Simulation summary

With r2SCAN+U, we obtain for monoclinic Cu2MoO5 [C2/m] a volume of 13.4 Å³/atom.

With r²SCAN, we obtain for rhombohedral CdGa4As4S [R3m] a volume of 23.2 Å³/atom.

With r²SCAN, we obtain for MnAl3 [P42/mnm] a volume of 16.2 Å³/atom.

Calculations on hexagonal ZnMoN2 [P6_3mc] with r²SCAN yield a volume of 10.5 Å³/atom.

With r²SCAN, we obtain for orthorhombic Mn2Ir [Cmcm] a volume of 13.8 Å³/atom.

With r²SCAN, we obtain for BaInF5 [C2/c] a volume of 14.1 Å³/atom.

Calculations on monoclinic YSb3S6 [P2_1/m] with r2SCAN+rVV10 yield a volume of 23.6 Å³/atom.

With r²SCAN, we obtain for monoclinic Zr4N3 [C2/m] a volume of 13.9 Å³/atom.

Calculations on tetragonal Ti2Cu3 [I4/mmm] with r²SCAN yield a volume of 13.6 Å³/atom. Measurements on Ti2Cu3 (I4/mmm) find a volume of 13.77 Å³/atom (diffraction).

Calculations on beta-CoGa with r²SCAN yield a volume of 11.6 Å³/atom. Experiment gives it a volume of 11.98 Å³/atom (diffraction).

Calculations on trigonal CrMnSb2 [P-3m1] with r²SCAN yield a volume of 21.7 Å³/atom.

With r²SCAN, we obtain for orthorhombic YMnAl [Imma] a volume of 20.1 Å³/atom.

With r²SCAN, we obtain for tetragonal Ti5TaCo4 [P4/mmm] a volume of 14.2 Å³/atom.

Calculations on monoclinic MnFe2Ga3 [C2/m] with r²SCAN yield a volume of 13.2 Å³/atom.

With r²SCAN, we obtain for triclinic ordered In0.5GaAl0.5O3 [P-1] a volume of 11.1 Å³/atom.

Calculations on orthorhombic VO [Pmmn] with r2SCAN+U yield a volume of 10.0 Å³/atom. In the lab, VO (Fm-3m) shows a volume of 8.74 Å³/atom (diffraction).

With r²SCAN, we obtain for Zr4BN3 [Pm-3m] a volume of 12.6 Å³/atom.

Calculations on tetragonal NiHf2N2 [I4/mmm] with r²SCAN yield a volume of 11.7 Å³/atom.

Calculations on hexagonal ThNi2 [P6/mmm] with r²SCAN yield a volume of 18.1 Å³/atom. In the lab, it shows a volume of 17.34 Å³/atom (diffraction).

With r²SCAN, we obtain for trigonal Ba3Ti3O6(BO3)2 [P31m] (no spin) a volume of 12.9 Å³/atom. In experiments on Ba3Ti3O6(BO3)2 (P-62m), the volume is 13.03 Å³/atom (diffraction).

Calculations on tetragonal CaNiIn5 [P4/mmm] with r²SCAN yield a volume of 22.7 Å³/atom.

With r2SCAN+rVV10, we obtain for rhombohedral KBiTe2 [R-3m] a volume of 36.4 Å³/atom.

Calculations on orthorhombic Sr3CdS4 [Pmmm] with r²SCAN yield a volume of 25.8 Å³/atom.

Calculations on KV3O7 [Pmmn] with r2SCAN+U yield a volume of 14.6 Å³/atom.

Calculations on rhombohedral Cu3ScSe3 [R-3] with r²SCAN yield a volume of 18.5 Å³/atom.

With r²SCAN, we obtain for tetragonal Nb2Cr2C3 [P4/mmm] a volume of 11.6 Å³/atom.

With r²SCAN, we obtain for L12 MnZn3 [Pm-3m] a volume of 13.8 Å³/atom. Measurements on it find a volume of 14.38 Å³/atom (diffraction).

With r²SCAN, we obtain for tetragonal HfTa2B2 [P4/mbm] a volume of 13.1 Å³/atom.

With r²SCAN, we obtain for rock-salt CaPo a volume of 35.0 Å³/atom.

With r²SCAN, we obtain for orthorhombic Ti3IrN [Imma] a volume of 13.6 Å³/atom.

With DFT-LDA, we obtain for pilsenite (Bi4Te3) a volume of 32.9 Å³/atom. Experimentally, it has a volume of 34.22 Å³/atom (diffraction).

Calculations on orthorhombic CuTaS3 [Pnma] with r2SCAN+rVV10 yield a volume of 19.4 Å³/atom. Experimentally, it has a volume of 19.80 Å³/atom (diffraction).